DFT results

compound  space group  case  expt.  functional  remark  result
In (indium metal)  I4/mmm, no. 139  (001) face, 11.3 Å film  -  WC+SOC  -  density of states within about 0.2 eV of the Fermi level 0.528 states/eV per atom
Al3Hf3Nb2  P63/mcm, no. 193  -  -  AM05  -  density of states within about 0.4 eV of the Fermi level 0.716 states/eV per atom
CuAl2-type AgIn2(101) surface  -  8.9 Å film  -  PW91  doubtful: it includes the strain energy of another functional's geometry  surface energy 0.50 J/m2
Gd4TiO4Se4  C2/m  Cl substituting for Se (6-fold site), 12.5% Cl  -  r2SCAN meta-GGA  doubtful  net spin moment of the cell 56.33 μB; largest spin moment on one atom 6.847 μB
triclinic Al11Mn4  -  Zn_Al (site 3 of 6), 1 in 22  -  DFT (PBEsol)  -  lattice constant a 4.981 Å; lattice constant b 5.008 Å; lattice constant c 8.695 Å; mean distance from the doped site to its 12 nearest neighbours 2.700 Å; change in volume per atom 0.021 %
I4NiPb  C2/m, no. 12  nanosheet, 1 layer  -  DFT-LDA  -  net moment 0.33 μB/atom
In2AlAs2Sb  Imm2  (010) surface, 6.5 Å film  -  PBE+D3  doubtful  work function 4.52 eV
SSeW  P-3m1, no. 164  nanosheet, 1 layer  -  PBE+D3(BJ)  doubtful  electron affinity 3.98 eV
CN2Ti3  P21/m, no. 11  -  -  GFN1-xTB (tight binding)  -  shear modulus (Hill average) 114.1 GPa; Young's modulus (Hill average) 296.0 GPa; Poisson's ratio (Hill average) 0.298
NbS4W  Pm, no. 6  nanosheet, 1 layer  -  r2SCAN meta-GGA  -  density of states within about 0.2 eV of the Fermi level 0.445 states/eV per atom
CuSnTi  P63mc, no. 186  -  -  DFT (PBE)  -  energy of formation -0.22 eV/atom
Ta2Si (ditantalum silicide)  I4/mcm, no. 140  Hf_Ta, 6.25% Hf  -  DFT (PBEsol)  -  density of states within about 0.4 eV of the Fermi level 0.586 states/eV per atom
Mo3ReS8  Pmm2  As substituting for S (site 4 of 4), 1 in 16  -  DFT-LDA  doubtful: it includes the strain energy of another functional's geometry  substitution energy 1.68 eV
InN3Sc2  C2/m, no. 12  neutral V_N (site 2 of 4), 24-atom cell, from the pure elements  -  DFT (PBEsol)  -  defect formation energy 2.57 eV
MoPd2Si4Ti  P4/mmm, no. 123  Au_Pd (next to 2 Pd, 8 Si and 4 Ti), 1 in 8  -  DFT (PBEsol)  -  density of states within about 0.4 eV of the Fermi level 0.482 states/eV per atom
Ga2InN5Sc2  Cm, no. 8  -  -  r²SCAN+D3(BJ)  -  hole mass (harmonic mean over directions) 0.503 m_e
Sb2Se2Te  R3m, no. 160  nanosheet, 3 layers  -  HSE06 hybrid DFT  doubtful  ionization energy 4.32 eV
Se7TeW4  P3m1, no. 156  neutral Se_i, 36-atom cell  -  PBE+D3(BJ)  -  largest shift of a host atom 1.002 Å
As2NbTa  Cm, no. 8  -  -  PET-OMat-S (machine-learned potential)  -  elastic Debye temperature 382.7 K
InNiPdSb(100) surface  Pmn21, no. 31  7.3 Å film  -  r2SCAN meta-GGA  -  surface energy 1.06 J/m2
bct carbon(101) surface  I4/mmm, no. 139  4.3 Å film, hydrogen-capped  bulk C (diamond, Fd-3m): smallest direct gap 7.12 eV (onset of direct absorption, natural diamond, optical absorption)  DFT (PBE)  -  computed smallest direct gap 3.740 eV
Ti6CN5  C2/m  (010) surface, 4.5 Å film  -  optB88-vdW  -  density of states within about 0.2 eV of the Fermi level 0.434 states/eV per atom
AsGa3PSb(010) surface  Cm, no. 8  4.1 Å film  -  DFT (PBE)  -  electron affinity 3.77 eV
LaYO3 (lanthanum yttriate)  P-3m1, no. 164  (11-20) face, 7.6 Å film  -  DFT (PBEsol)  -  surface energy 1.18 J/m2
AlN (aluminium nitride)  Fm-3m, no. 225  (110) face, 15.7 Å film  -  MEAM (force field)  -  surface energy 2.70 J/m2
C4Mg3Ru(100) surface  Immm, no. 71  8.5 Å film  -  DFT (PBEsol)  -  surface energy 1.35 J/m2
Heusler TiRu2Al  Fm-3m  Hf substituting for Ti, 1 in 8  -  r2SCAN meta-GGA  doubtful  density of states within about 0.4 eV of the Fermi level 0.714 states/eV per atom
LaOS(110) surface  Cmce, no. 64  10.7 Å film  -  HSE06+D3(BJ)  -  computed smallest direct gap 2.856 eV
HfZrGe2O8  I-4  -  -  MACE-MPA-0+D3(BJ) (machine-learned potential)  -  elastic constant C44 77.63 GPa; Poisson's ratio (Hill average) 0.312; longitudinal speed of sound in a polycrystal 6.965 km/s; transverse speed of sound in a polycrystal 3.642 km/s; elastic Debye temperature 553.1 K
Cu3In2AlO6  C2/m  (100) surface, 5.1 Å film  -  DFT (PBEsol)  -  electron affinity 4.45 eV
alpha-germanium monotelluride  -  -  GeTe (Fm-3m): volume 27.27 Å³/atom (diffraction)  DFT (PBEsol)  -  volume 27.4 Å³/atom
C2LiMgNaO6  R3, no. 146  -  -  DFT (PBE)  doubtful: the cell and its end members may not have kept one structure  energy of mixing from Na2MgC2O6 and Li2MgC2O6 in the R-3 structure 3.047 meV/atom